In the lab, TaS2 (P63/mmc) shows a work function of 5.6 eV. vdW-DF2 gives a sheet of TaS2 (space group R-3m) (2 layers) a work function Φ of 5.49 eV. DFT-PBEsol gives the (001) surface of Ti2NbN3 (space group I4/mmm) (12.9 Å thick film) a work function Φ of 3.19 eV. rev-vdW-DF2 predicts that the (100) surface of Y2Pd2Pb (space group P4/mbm) (11.6 Å thick film) has a work function Φ of 3.37 eV. DFT-r2SCAN predicts that the (0001) surface of D019 MoCo3 (8.2 Å thick film) (remark: doubtful) has a work function Φ of 4.88 eV. In the lab, ZrN (Fm-3m) shows a work function of 3.9 eV. DFT (LDA) gives the (001) surface of rock-salt ZrN (11.4 Å thick film) a work function Φ of 2.71 eV. DFT-PBE predicts that the (11-20) surface of ZrNbN2 (space group P-6m2) (4.6 Å thick film) has a work function Φ of 3.65 eV. AM05 gives the (10-10) surface of TiZr2N3 (space group P-3m1) (11.0 Å thick film) a work function Φ of 3.54 eV. rev-vdW-DF2 gives a two-dimensional structure of GeSb2Te4 (space group R3m) (2 ML) (remark: doubtful) a work function Φ of 4.40 eV. DFT (LDA) gives a two-dimensional structure of HfPtSe2Te2 (remark: doubtful) a work function Φ of 4.56 eV. Experimentally, VO2 (P21/c) has a work function of 4.81 eV. DFT-PBE predicts that the (001) surface of VO2(B) (space group C2/m) (18.5 Å thick film) has a work function Φ of 4.72 eV. DFT-PBE predicts that the (110) surface of PtNiGeSi (space group P4mm) (9.5 Å thick film) has a work function Φ of 4.72 eV. LAK gives the (001) surface of arsenopyrite FeAsS (8.0 Å thick film) (remark: doubtful) a work function Φ of 4.90 eV. As measured, TiSi2 (Fddd) has a work function of 4.1 eV. DFT-PBEsol predicts that the (001) surface of C54-TiSi2 (12.8 Å thick film) has a work function Φ of 3.72 eV. DFT-r2SCAN predicts that the (111) surface of γ′-Ni3Al (space group Pm-3m) (8.1 Å film) (remark: doubtful) has a work function Φ of 4.80 eV. PBE+D3(BJ) gives a two-dimensional structure of AlIn3Sb2Bi2 (space group Fmm2) (2 ML) (remark: doubtful) a work function Φ of 4.11 eV. DFT (LDA) predicts that a two-dimensional structure of 3R-NbS2 (2 ML) has a work function Φ of 6.36 eV.